Computed values

## Al₈P₂As₄BiSb in No. 121, at the lattice parameters of Ga₈P₂As₄BiSb
HSE06 results
computed energy gap: 1.4 eV

## rock-salt BaO in No. 225
AM05 results
computed energy gap: 2.0 eV
lab value: band gap 3.8 eV (cubic, 300 K)

## intermetallic Ru₃Co₃Ni in No. 107
PBEsol results
computed energy gap: 0.0 eV

## intermetallic LiPtPd₂ in No. 123
LDA+SOC results
computed energy gap: 0.0 eV

## RuSrTeO₆ in No. 149, (0001) biaxial strain, ε = -2.25%
HISS results
computed energy gap: 2.9 eV

## NiPbC₂O₆ in No. 166
r2SCAN results
computed energy gap: 2.3 eV

## sodium holmium oxide (NaHoO₂) in No. 166
HSE06 results
computed energy gap: 5.4 eV

## intermetallic Gd₂Zn₂In in No. 127
HSE06 results
computed energy gap: 0.0 eV

## intermetallic Y₄Co₂Sn₅ in No. 12
PBEsol+DMFT results
computed energy gap: 0.0 eV

## intermetallic BaSn₆ in No. 63
HSE06 results
computed energy gap: 0.0 eV

## LaIr2Sn2 in I4/mmm, on the lattice of LaIr2Ga2
HSE06 results
computed energy gap: 0.0 eV

## yttrium cobalt germanide (YCoGe₂) in No. 63
HSE06 results
computed energy gap: 0.0 eV

## layered perovskite Nb₂Sr₂O₇ in No. 36, under uniaxial strain of -2.4% in the [001] direction, other dimensions fixed
HSE06 results
computed energy gap: 4.1 eV
lab value: unstrained Nb2Sr2O7 ((110) layered perovskite, Cmc21): band gap 4.1 eV

## lanthanum iridium oxide (La₄IrO₇) in No. 12, -1.5% [010] uniaxial strain
BEEF-vdW results
computed energy gap: 0.0 eV

## strontium lanthanum tin oxide (SrLa₂SnO₆) in No. 146, +2% biaxial (0001) strain at constant perpendicular cell length
DD-PBE0 results
computed energy gap: 5.4 eV

## C₁₀H₆N₂O₄ in No. 2, 3 GPa
rVV10 results
computed energy gap: 1.7 eV

## intermetallic Nb₂TaAl in No. 123
HSE06 results
computed energy gap: 0.0 eV

## ordered LaZnAl₀.₇₅In₀.₂₅ in No. 6, under uniaxial strain of -2.25% in the [100] direction, other dimensions fixed
r2SCAN+SOC results
computed energy gap: 0.0 eV

## grumiplucite (Bi₂HgS₄)
HSE06 results
computed energy gap: 2.1 eV
lab value: band gap 1.41 eV (powder, diffuse reflectance)

## strontium lithium antimonide (SrLiSb) in No. 194
r2SCAN0 results
computed energy gap: 2.2 eV

## chromium platinum arsenide (CrPt₆As) in No. 123
rSCAN results
computed energy gap: 0.0 eV

## CuAgSc2S3Te in Cm
HSE06 results
computed energy gap: 2.0 eV

## C₅FeO₅ in No. 15
HSE06 results
computed energy gap: 4.8 eV

## La2Ni3MnSi4 in P-4m2, on the lattice of La2Ni3MnGe4
AM05 results
computed energy gap: 0.0 eV

## ordered LiVSe₁.₅S₀.₅ in No. 156, at the lattice parameters of Li₂Nb₂Se₃S
CAM-B3LYP results
computed energy gap: 2.6 eV

## intermetallic Hf₂Ni₂Au in No. 127, -3% biaxial (100) strain at constant perpendicular cell length
HSE06 results
computed energy gap: 0.0 eV

## chalcopyrite GaCuTe₂, +1% [110] uniaxial strain
evGW@r2SCAN results
computed energy gap: 1.1 eV
lab value: unstrained GaCuTe2 (chalcopyrite, I-42d): band gap 1.24 eV (direct)

## ruthenium gallium germanide (Ru₃GaGe₂) in No. 191, P6/mmm chemical order, 60% hetero-pairs
HSE06 results
computed energy gap: 0.0 eV

## Ne in Fm-3m
rVV10 results
computed energy gap: 11.8 eV
lab value: Ne (Fm-3m): band gap 21.58 eV (at an unstated temperature, by optical transmission, on a film)

## intermetallic FeCoPd₄Ni₁₀ in No. 12
HSE03 results
computed energy gap: 0.0 eV

## intermetallic Ti₂W₁₀Al₃Cu in No. 42, +4.5% biaxial (001) strain at constant perpendicular cell length
r2SCAN results
computed energy gap: 0.0 eV

## cesium aluminum telluride (CsAlTe₂) in No. 15
HSE06 results
computed energy gap: 2.8 eV